Simulation summary

beta-AuSe (space group C2/m) by r²SCAN+rVV10 -> cell volume per atom 22.9 Å³/atom; vs experiment: volume = 23.02 Å³/atom (diffraction)
TiFeAs (space group Pnma) by DFT-PBE -> cell volume per atom 13.6 Å³/atom
Cu₂CdZrTe₄ (copper cadmium zirconium telluride) (space group P4̄2m) by HSEsol -> cell volume per atom 29.3 Å³/atom
CaAl₂S₄ (calcium aluminum sulfide) (space group I4̄) by DFT-PBE -> cell volume per atom 23.8 Å³/atom
LiMgCo₂H₆ (lithium magnesium cobalt hydride) (space group P4/mmm) by DFT (r2SCAN) -> cell volume per atom 6.9 Å³/atom
Eu-Ir-Cu compound Eu₂IrCu₃ (space group R3̄m) by DFT (r2SCAN) -> cell volume per atom 17.5 Å³/atom
EuB₂O₂F₄ (space group C2) by DFT (r2SCAN) -> cell volume per atom 11.4 Å³/atom
Li-Ca-Bi compound LiCaBi (space group P4/nmm) by r²SCAN+rVV10 -> cell volume per atom 26.1 Å³/atom
VW₄C₄N (space group P3m1) by DFT (r2SCAN) -> cell volume per atom 10.1 Å³/atom
Li₂BaGe₂ (lithium barium germanide) (space group I4/mmm) by DFT (r2SCAN) -> cell volume per atom 23.2 Å³/atom
YbPdIn2 (space group Cmcm) by DFT (r2SCAN) -> cell volume per atom 22.3 Å³/atom
MgFe2O4 (space group Imma) by DFT (r2SCAN) -> cell volume per atom 10.4 Å³/atom; vs experiment: MgFe2O4 (P4122): volume = 9.98 Å³/atom (diffraction)